{"compound": "TaNbW6", "space_group": "#123", "method": "mBEEF", "volume [Å³/atom]": 16}
{"compound": "AuCu2Zn", "space_group": "#47", "method": "r2SCAN meta-GGA", "energy of formation [eV/atom]": -0.1}
{"compound": "LaGe5", "space_group": "#71", "method": "GGA-PBEsol", "remark": "without LO-TO splitting", "top optical phonon [cm-1]": 213}
{"compound": "Ca2PtNiN", "space_group": "#123", "method": "MACE-MPA-0 (machine-learned potential)", "volume [Å³/atom]": 18}
{"compound": "CuBiIn4", "space_group": "#123", "method": "GGA-PBEsol", "density of states within about 0.4 eV of the Fermi level [states/eV per atom]": 0.415, "highest zone-centre vibration of the computed cell [cm⁻¹]": 169.2}
{"compound": "Li5AgCu4", "space_group": "#65", "method": "GGA-PBEsol", "theoretical band gap [eV]": 0.0}
{"compound": "LiCrO2", "space_group": "#13", "method": "PET-OMat-S (machine-learned potential)", "remark": "doubtful", "volume [Å³/atom]": 9, "measured": "LiCrO2 (R-3m): volume = 8.76 Å³/atom (diffraction)"}
{"compound": "AuSn2", "space_group": "#166", "system": "+2.25% shear, axes [11-20] and [0001]", "method": "HSE06 hybrid DFT", "theoretical band gap [eV]": 0.0, "measured": "unstrained AuSn2 (Pbca): band gap = 0 eV (a metal, no gap)"}
{"compound": "LaPtSn", "space_group": "P-6m2", "method": "HSEsol", "density of states within about 0.2 eV of the Fermi level [states/eV per atom]": 0.327, "mean Fermi velocity [10⁵ m/s]": 6.097}
{"compound": "Pb2CdSTe2", "space_group": "#164", "method": "r2SCAN meta-GGA", "lattice constant a [Å]": 4.390, "lattice constant c [Å]": 10.68, "density [g/cm³]": 7.588, "mean distance to the nearest neighbour [Å]": 3.027}
{"compound": "SnCdHgZnS4", "space_group": "#6", "method": "WC", "theoretical band gap [eV]": 1.4}
{"compound": "Ag3TaSSe3", "space_group": "#160", "system": "under biaxial strain of -1.5% in the (0001) plane", "method": "GGA-PBEsol", "static permittivity": 6}
{"compound": "In4GaAs5", "space_group": "Imm2", "system": "-2% uniaxial strain along [100]", "method": "HSE06 hybrid DFT", "theoretical band gap [eV]": 0.4, "measured": "Ga0.2In0.8As (alloy, F-43m): band gap = 0.51 eV (film, 300 K, direct; epitaxial single crystal on (100) GaAs, n = 1e17-1e18 cm-3, electroreflectance)"}
{"compound": "Zr2ZnAl", "space_group": "P4/mmm", "method": "MACE-MPA-0 (machine-learned potential)", "lowest optical phonon at the zone centre (negative if imaginary) [cm⁻¹]": 113.2}
{"compound": "Ta3MoGeP3", "space_group": "Amm2", "method": "GGA-PBEsol", "elastic Debye temperature [K]": 437.3}
{"compound": "KCaScF6", "space_group": "#174", "method": "HSE06 hybrid DFT", "volume [Å³/atom]": 12}